Calculated properties

## Chevrel phase CaMo$_{6}$S$_{8}$
r2SCAN results
electronic DOS in a window of about ±0.4 eV centered on the Fermi energy: 0.518 states/eV per atom

## ZnIn2S4 [P-42m]
r2SCAN results
conduction-band effective mass: 0.20 m_0

## Zr3S2 [Fmmm]
HSE06 results
calculated electronic band gap: 0.00 eV

## Nb4 Ru5 Zn1 [P4/mmm, tetragonal]
r2SCAN results
E$_{f}$: -0.30 eV atom⁻¹

## Fe1 Ir1 Pd1 Rh1 [P4mm, tetragonal], neutral vacancy on the iron sublattice (VFe), simulation box of 32 atoms
r2SCAN results
electronic DOS in a window of about ±0.4 eV centered on the Fermi energy: 0.977 states/eV per atom
spin polarisation in the vicinity of the Fermi level: 1.72 %
total spin magnetic moment of the cell: 3.821 μ_B
highest spin magnetic moment among all atomic sites: 3.272 μ_B

## SiO2 [P6322]
HSE06 results
cell volume per atom: 16.0 Å³/atom
experimental value: SiO2 (P3221): volume 12.58 Å³/atom (298 K, diffraction)

## Au1 K1 O2 Rb4 Te1 [P4/mmm, tetragonal]
PBEsol results
static ε$_{r}$: 8.6

## Ba2 Cl6 Sr1 [P$\bar{6}$2m, hexagonal], selenium at the chlorine position (SeCl) (12-fold site), sublattice concentration 1/36
DD-RSH-CAM results
remark: doubtful: differences from other cells or methods may come from unequal k-meshes, smearings or other settings
highest spin magnetic moment among all atomic sites: 0.536 μ_B

## La2YNi2B2N3 [I4/mmm]
r2SCAN+rVV10 results
E$_{f}$: -1.23 eV atom⁻¹

## Mo1 O8 Sr4 V1 [Cmmm, orthorhombic], neutral vacancy on the oxygen sublattice (v$_\text{O}$) (next to 1 V), supercell size: 28 atoms, reference: pure elements
r2SCAN+D3(BJ)-ATM results
ΔE$_{f}$: 5.66 eV

## Ni3 V1 [Pmmn, orthorhombic], (100)-oriented surface, slab thickness = 8.1 Å
r2SCAN results
work function: 5.00 eV

## Y2RhGa6 [P-3], neutral Rh-on-Y antisite, 27-atom cell, from the pure elements
HSE06 results
remark: doubtful: it includes the strain energy of another functional's geometry
ΔE$_{f}$: 1.50 eV

## B4 Co1 Fe7 [Amm2, orthorhombic], neutral cobalt-on-boron antisite defect (CoB), simulation box of 36 atoms
r2SCAN results
average displacement of first-nearest-neighbor atoms away from the defect site: 0.084 angstrom
maximum atomic displacement in the host lattice: 0.115 angstrom

## Pd3 V2 [I4/mmm, tetragonal], (110)-oriented surface, slab thickness = 7.6 Å
r2SCAN results
remark: doubtful
mean distance to the closest neighbouring atom: 2.643 angstrom
slab thickness between the outermost nuclei: 5.899 angstrom
shortest interatomic distance: 2.613 angstrom

## Cd2HgSSe2 [I-4m2], (100) surface, 8.5 Å film
PBEsol+D3 results
electron affinity χ: 4.49 eV

## Co3 Ir6 Sc2 Zr1 [C2/m, monoclinic]
r2SCAN+rVV10 results
net spin moment: 0.58 μB per atom